Compound	Space group	Case	Method	Remark	Result	measured
cubic lead zinc tungstate	#225	-	TASK	-	CBM effective mass 1.45 m₀	-
monoclinic CoPt$_2$Ni$_6$	#12	-	r²SCAN	-	mean density of states in a window of roughly ±0.2 eV centred on E$_F$ 0.946 states/eV per atom; degree of spin polarisation around E$_F$ -72.56 %; highest spin moment of any atom 2.065 μB	-
tetragonal bismuth sesquioxide	#114	-	PET-OMAD-S (machine-learned potential)	-	volume 17 Å3/atom	volume 16.91 Å³/atom (diffraction)
orthorhombic HfZr$_2$CoNi$_2$Al$_3$	#38	-	SOGGA	-	mean density of states in a window of roughly ±0.2 eV centred on E$_F$ 0.697 states/eV per atom	-
Y2Au2ZnHg2	P-1	-	PET-MAD-S 1.6 (machine-learned potential)	doubtful: a label or description may not fit the structure that was computed	energy relative to the Cm ordering -12.01 meV/atom	-
tetragonal Fe$_6$GaTl	#123	-	rMS-RPBEl	-	theoretical electronic band gap 0.0 eV	-
tetragonal Hf$_2$Ge	#140	+1.6% biaxial strain in the (110) plane	r2SCAN+SOC	-	energy difference ΔE with respect to the unstrained lattice 8.536 meV/atom; average in-plane stress (tensile positive) 4.338 GPa	-
rhombohedral Al$_2$NP	#160	at 4 GPa	r²SCAN	-	a 3.418 Å; lattice constant c 17.22 Å; crystallographic density D$_x$ 2.828 g/cc; mean NN distance 2.008 Å; minimum distance from P to its nearest neighbors 2.226 Å; distance from phosphorus to the furthest atom in its first coordination sphere 2.313 Å	-